| crystal | space group | case | theory | remark | result | measured |
|---|---|---|---|---|---|---|
| TiCu intermetallic | #38 | uniaxial strain ∥ [100]: -3% | GGA-PBEsol | - | density of states within about 0.2 eV of the Fermi energy 1.029 states/eV per atom | - |
| Ga2TeSe | #164 | - | PBE+D3(BJ) | - | volume 27.2 A^3/atom | - |
| InBP2 | #115 | - | MS2 | - | volume 17.7 A^3/atom | - |
| InAl2Sb3 (indium aluminum antimonide) | #1 | uniaxial strain ∥ [001]: +3% | GGA-PBE | doubtful: it relaxed to a cell whose proportions differ from the given one's by over 8% | calculated energy gap 0.32 eV | - |
| Ta2NbN3 (tantalum niobium nitride) | #174 | - | PET-OMat-S (machine-learned potential) | - | C44 187.7 GPa | - |
| HfIr3Rh3As4 (hafnium iridium rhodium arsenide) | #38 | +2% (100) biaxial strain, out-of-plane dimension fixed | rev-vdW-DF2 | - | density of states within about 0.4 eV of the Fermi energy 0.535 states/eV per atom; E_strain 14.40 meV/atom; mean in-plane stress σ∥ (positive = tensile) 6.800 GPa | - |
| Fe2Co3Pt intermetallic | #65 | - | GGA-PBEsol | - | calculated energy gap 0.00 eV | - |
| gallium arsenide (GaAs) | - | - | optB88-vdW | - | calculated energy gap 0.00 eV | band gap 1.4 eV (cubic, 298 K) |
| Ti4ZnSnN2 (titanium zinc tin nitride) | #187 | - | GGA-PBE | - | density of states within about 0.2 eV of the Fermi energy 0.551 states/eV per atom | - |
| Cd3Be3S5Te | #156 | - | GGA-PBEsol | - | calculated energy gap 0.00 eV | - |
| hexagonal Co2Ge | P63/mmc | at 20 GPa | DFT-LDA | - | density of states within about 0.2 eV of the Fermi energy 0.967 states/eV per atom | - |
| ErNi4Ag intermetallic | #216 | - | GGA-PBEsol | - | calculated density 10.51 g/cc; mean distance to the closest neighbouring atom 2.557 Å; unit cell dimension a 6.857 Å; average distance from the Ag site to its 16 nearest neighbors 2.873 Å | - |
| Na2F (sodium fluoride) | #164 | - | r2SCAN meta-GGA | - | volume 19.2 A^3/atom | - |
| SnNbGe2 (tin niobium germanide) | #115 | - | RPBE | - | volume 29.5 A^3/atom | - |
| CaCd2Sb2 | P-3m1 | - | GGA-PBEsol | - | calculated density 6.047 g/cc; mean distance to the closest neighbouring atom 2.931 Å; unit cell dimension a 4.638 Å; unit cell dimension c 7.496 Å; average distance from the Cd site to its 4 nearest neighbors 2.887 Å | a = 4.649, c = 7.597 Å (diffraction) |
| BiSbS3 | - | free-standing 2D crystal, +1.5% in-plane biaxial strain | SCAN | doubtful | VBM depth below vacuum 6.36 eV | - |
| Ti3V3C2N4 | #12 | ε_biax = +1.2% in the (001) plane | GGA-PBE | - | longest Ti–neighbour distance in the first coordination sphere 2.189 Å; lattice strain perpendicular to the (001) planes -0.606 % | - |
| half-Heusler titanium cobalt antimonide | - | at a pressure of 6 GPa | rev-vdW-DF2 | - | volume 16.5 A^3/atom | - |
| Li2ZnHfH8 (lithium zinc hafnium hydride) | #2 | at a pressure of 5 GPa | GGA-PBEsol | - | volume 7.9 A^3/atom | - |
| Cd4SiS6 | Cc | +3.6% shear strain between [010] and [100] | GGA-PBE | - | mh* (harmonic average over directions) 0.923 m_0 | - |
| HfMo3N4 (hafnium molybdenum nitride) | #12 | uniaxial strain ∥ [100]: +2.4% | GGA-PBE | - | longest Mo–neighbour distance in the first coordination sphere 2.257 Å; average transverse strain -0.624 % | - |
| CoNi3Ge2Si2 | #99 | uniaxial strain ∥ [001]: +0.8% | GGA-PBEsol | - | unit cell dimension a 4.476 Å; unit cell dimension c 4.799 Å; calculated density 7.538 g/cc; mean distance to the closest neighbouring atom 2.367 Å; minimum first-shell distance around Ni 2.320 Å; longest Ni–neighbour distance in the first coordination sphere 2.724 Å | - |
| rutile (titanium dioxide) | - | +1% (001) biaxial strain, out-of-plane dimension fixed | GGA-PBEsol | - | E_strain 2.847 meV/atom; mean in-plane stress σ∥ (positive = tensile) 4.450 GPa | - |
| ZrN | P63/mmc | - | GGA-PBE | - | volume 12.1 A^3/atom | ZrN (Fm-3m): volume 11.99 Å³/atom (diffraction) |
| KBiSn2O6 (potassium bismuth tin oxide) | #12 | - | GGA-PBE | - | calculated smallest valence-to-conduction band gap at the same k-point 1.968 eV | - |
| HfNbO4 | P-4m2 | -0.75% uniaxial strain along [100] | GGA-PBEsol | - | density of states within about 0.2 eV of the Fermi energy 0.651 states/eV per atom; E_strain 0.591 meV/atom; uniaxial stress (tension positive) -2.236 GPa | - |
| anatase-type zirconia | - | uniaxial strain ∥ [001]: -2.25% | GGA-PBEsol | - | unit cell dimension a 4.030 Å; unit cell dimension c 10.42 Å; calculated density 4.836 g/cc; mean distance to the closest neighbouring atom 2.071 Å; minimum first-shell distance around Zr 2.071 Å; longest Zr–neighbour distance in the first coordination sphere 2.127 Å | unstrained ZrO2 (phase not stated): density 5.82 g/cm³ (300 K) |
| LaAl2Ge2 (lanthanum aluminum germanide) | #164 | - | revTPSS | - | calculated energy gap 0.00 eV | band gap 0 eV (a metal, no gap) |
| ZrTaW2Mo4 intermetallic | #166 | - | EAM (force field) | - | C44 100.7 GPa | - |
| α-quartz silica | - | - | GGA-PBEsol | - | calculated energy gap 5.81 eV | band gap 9.0 eV (quartz, approximate) |
| Zr3Sn intermetallic | #225 | - | PET-OMat-S (machine-learned potential) | - | volume 22.2 A^3/atom | Zr3Sn (Pm-3n): volume 22.31 Å³/atom (diffraction) |
| HfTa2ZrSi4 (hafnium tantalum zirconium silicide) | #25 | ε_biax = +2% in the (001) plane | r2SCAN meta-GGA | doubtful | E_strain 8.868 meV/atom | - |